NbWIr2O8 (space group Cmmm) by r²SCAN => density of states within about 0.4 eV of the Fermi energy 0.274 states/eV per atom
ruthenium oxide (space group P4_2/mnm), (001)-oriented surface, d_slab = 4.7 Å by GGA-PBE => mean nearest-neighbour distance 1.878 Å, slab thickness between the outermost nuclei 2.981 Å, shortest interatomic distance 1.855 Å
L10 NiCu, (110)-oriented surface, d_slab = 7.0 Å by LDA (remark: doubtful: it includes the strain energy of another functional's geometry) => surface energy σ 2.5 J m-2
α-elemental tin, (110)-oriented surface, 4.7 Å layer with hydrogen surface passivation by GGA-PBE => ionization potential 4.9 eV
MgBC (space group P-6m2), neutral C antisite on the B site, relative to the pure elements, supercell of 36 atoms by PET-OMat-S (machine-learned potential) => formation energy 2.4 eV
chalcostibite copper antimony disulphide, (100)-oriented surface, d_slab = 9.0 Å by GGA-PBEsol => calculated smallest direct gap 0.655 eV; vs experiment: bulk CuSbS2 (Pnma): smallest direct gap = 1.45 eV (powder, diffuse reflectance)
BaSr2Ti3O9 (space group P-3m1) by LDA (remark: doubtful) => hole effective mass (harmonic mean over directions) 1.103 mₑ
WMo3 (space group P4/mmm), (110)-oriented surface, d_slab = 8.9 Å by GGA-PBEsol => density of states within about 0.2 eV of the Fermi energy 0.815 states/eV per atom
hcp magnesium metal, (10-10)-oriented surface, d_slab = 5.5 Å by GGA-PBEsol => vacuum work function 3.8 eV; vs experiment: Mg (P63/mmc): work function = 3.61 eV (contact potential difference)
ZrTi3Mo4Si8 (space group C2), neutral Ti antisite on the Mo site (next to 6 Si), relative to the pure elements, supercell of 32 atoms by GGA-PBEsol => formation energy -0.4 eV
ScTaMnCo (space group P4mm), (110)-oriented surface, d_slab = 4.3 Å by GGA-PBEsol (remark: doubtful) => vacuum work function 3.8 eV
SnSSe, isolated sheet by r²SCAN (remark: doubtful) => ionization potential 6.7 eV